DFT results

When the (010) surface of orthorhombic NiGe (Pnma) (6.8 Å film) is calculated with PBE, the WF is 4.62 eV.
We ran r2SCAN on HfTiNbN3(010) surface (No. 44) (8.7 Å film) and found that its WF is 2.71 eV.
We ran PBEsol on a slab cut parallel to the (0001) plane of silver (Ag) (about 12 Å thick, with Au for the outermost Ag) and found that its WF is 5.12 eV.
We ran r2SCAN on LaCoSi(100) surface (No. 129) (6.0 Å film) and found that its WF is 2.84 eV. In the lab, LaCoSi (P4/nmm) shows a work function of 2.7 eV.
We ran LDA on TaWGe2Si2(010) surface (No. 38) (4.6 Å film) and found that its WF is 4.76 eV.
We ran optB88-vdW on a slab cut parallel to the (001) plane of Ag2CuAl2 (about 9 Å thick ({110} on the underlying tetragonal axes)) and found that its WF is 4.44 eV.
When a freestanding sheet of 3R-niobium disulfide (2 layers) is calculated with r2SCAN+rVV10, the WF is 6.27 eV.
We ran revPBE on a slab cut parallel to the (001) plane of nickel monoboride (NiB) (about 9 Å thick, with Al for the outermost B) and found that its WF is 3.97 eV.
We ran PBE on ZrWC2(11-20) surface (No. 187) (4.6 Å film) and found that its WF is 3.64 eV.
When the (010) surface of HfTiGe2 (Amm2) (7.6 Å film) is calculated with LDA, the WF is 4.12 eV.
We ran PBE on Ga2PSb(11-20) surface (No. 166) (3.7 Å film) and found that its WF is 4.84 eV.
We ran PBEsol on Si2CGe(11-20) surface (No. 160) (10.0 Å film) and found that its WF is 4.50 eV.